First-principles data

formula, symmetry, system, functional, remark, result, lab value
Pt6AgIn, P4/mmm, (110) in-plane biaxial strain of -2%, r2SCAN meta-GGA, -, density of states N(E) averaged over approximately EF ± 0.2 eV 0.818 states/eV per atom; strain-induced change in total energy 9.483 meV/atom; half-trace of the in-plane stress tensor (compression negative) -4.619 GPa, -
SnHgSeTe, Pmm2, "ε_[010] = +3%, uniaxial", r2SCAN meta-GGA, -, "density of states N(E) averaged over approximately EF ± 0.2 eV 0.194 states/eV per atom; Fermi velocity averaged over the Fermi surface 6.917 10⁵ m/s; strain-induced change in total energy 6.272 meV/atom; uniaxial stress (+ tensile, − compressive) 2.282 GPa", -
half-Heusler YPdBi, F-43m, -, DFT (PBE), -, volume 25 Å3/atom, -
cubic cadmium(II) selenide, F-43m, -, DFT (PBEsol), -, ν (Hill average) 0.367; longitudinal sound velocity vl (polycrystalline) 3.598 km/s; polycrystalline shear wave velocity 1.649 km/s; Debye temperature from elastic constants 181.7 K, "CdSe (P63mc): Poisson's ratio = 0.37, longitudinal speed of sound = 3.63 km/s, transverse speed of sound = 1.54 km/s (single crystal, 300 K, piezoelectrically active shear mode), Debye temperature = 181 K"
InAl2Sb3, P3m1, -, WC, -, calculated minimum vertical band gap 0.416 eV, -
YTaO4, P-4m2, -, revPBE, doubtful, effective mass of electrons 0.69 m_0, -
Lu3V3Sb4, I-43d, -, DFT (PBE), -, volume 25 Å3/atom, -
InGaAlSb3, P3m1, -, r²SCAN+D3(BJ), -, elastic stiffness c33 103.9 GPa; elastic stiffness c44 25.45 GPa; ν (Hill average) 0.278; empirically predicted hardness HV 4.053 GPa; longitudinal sound velocity vl (polycrystalline) 4.093 km/s; polycrystalline shear wave velocity 2.271 km/s, -
AlCl3 (aluminum trichloride), -, "two-dimensional structure, biaxially strained in plane by +2%", DFT (PBE), -, hole effective mass mh* harmonically averaged over directions 2.310 m_0; strain-induced change in total energy 4.261 meV/atom; average in-plane stress (tensile positive) 0.998 N/m, -
ScAlN2, P3m1, -, r2SCAN meta-GGA, -, E_f -1.7 eV per atom, -
B2 HfCo, Pm-3m, -, MACE-MPA-0 (machine-learned potential), not the ground state, longitudinal sound velocity vl (polycrystalline) 4.148 km/s; polycrystalline shear wave velocity 2.068 km/s; Debye temperature from elastic constants 276.5 K, -
CaI2, Pnnm, "+1.6% uniaxial strain along [010], other dimensions held", HSE06@PBE, -, calculated minimum vertical band gap 4.632 eV, -
cubic perovskite caesium cadmium fluoride, Pm-3m, "ε_[001] = +3.6%, uniaxial", PBEsol+D3(BJ), -, "strain-induced change in total energy 5.932 meV/atom; uniaxial stress (+ tensile, − compressive) 3.111 GPa", -
PdAu7, Cmmm, "ε_[100] = -2%, uniaxial", DFT (PBE), -, density of states N(E) averaged over approximately EF ± 0.2 eV 0.325 states/eV per atom, -
MgCdZn2Se4, Pm, -, PET-MAD-S 1.6+D3(BJ) (machine-learned potential), -, bulk modulus B 55 GPa, -
CdHgSe2, P-4m2, -, Stillinger-Weber (force field), -, volume 28 Å3/atom, -
BAl3As4, Amm2, -, PBEsol+D3, -, calculated minimum vertical band gap 0.441 eV, -
MoWS2Se2, P-6m2, -, DFT (PBE), -, hole effective mass mh* harmonically averaged over directions 0.751 m_0, -
V3Al9Ge, P63/mmc, -, DFT (PBE), -, E_f -0.2 eV per atom, -
Cd2ZnCl6, -, "two-dimensional structure, biaxially strained in plane by +2.4%", SevenNet-0 (machine-learned potential), -, lowest Γ-point phonon frequency excluding acoustic modes (imaginary reported as negative) 40.67 cm^-1, -
TaNb2VO10, Pm, "-2.25% equibiaxial strain in (001), other strain components zero", DFT (PBEsol), -, strain-induced change in total energy 17.52 meV/atom; half-trace of the in-plane stress tensor (compression negative) -9.546 GPa, -
LiInO2 (lithium indate), P4/mmm, 5 GPa, vdW-DF2, -, calculated VBM–CBM gap 0.0 eV, "LiInO2 (I41/amd): optical gap = 4.0 eV (from a Tauc plot, at an unstated temperature, by diffuse reflectance, on a powder)"
WMoAl10, P312, -1% biaxial strain in the (0001) plane, DFT (PBEsol), -, volume 15 Å3/atom, -
Pt7NiGe2Si6, Pm, -, DFT-LDA, -, cell length a 8.101 angstrom; b-axis lattice constant 3.585 angstrom; c-axis length 8.115 angstrom; density ρ 12.27 g/cc; avg. NN distance rNN 2.387 angstrom; angle β between the conventional lattice vectors a and c 93.73 degrees, -
ScTiO3, R-3c, -, SevenNet-l3i5 (machine-learned potential), without LO-TO splitting, highest optical phonon frequency at Γ 524 cm^-1, -
NiPt6Ga, P4/mmm, -, DFT (PBE), doubtful, largest atomic spin magnetic moment 0.595 Bohr magnetons, -
ZnTlGaO4, R3m, +1% uniaxial strain along [11-20], HSE03, -, calculated VBM–CBM gap 1.5 eV, -
KCu2NbSe4, Ama2, -1.6% biaxial strain in the (001) plane, MACE-MPA-0 (machine-learned potential), -, volume 27 Å3/atom, unstrained KCu2NbSe4 (Ama2): volume = 25.42 Å³/atom (diffraction)
Mn6RuPtN2, P4/mmm, -, DFT-LDA, doubtful, calculated VBM–CBM gap 0.0 eV, -
Co2ZrSi2, I4/mmm, +1% biaxial strain in the (001) plane, DFT (PBE), -, volume 14 Å3/atom, -
Cu3Co, Imm2, -, DFT (PBEsol), -, volume 11 Å3/atom, -
AlB7N8, Imm2, 2 GPa, PBE+D3(BJ), doubtful, hole effective mass mh* harmonically averaged over directions 1.286 m_0, -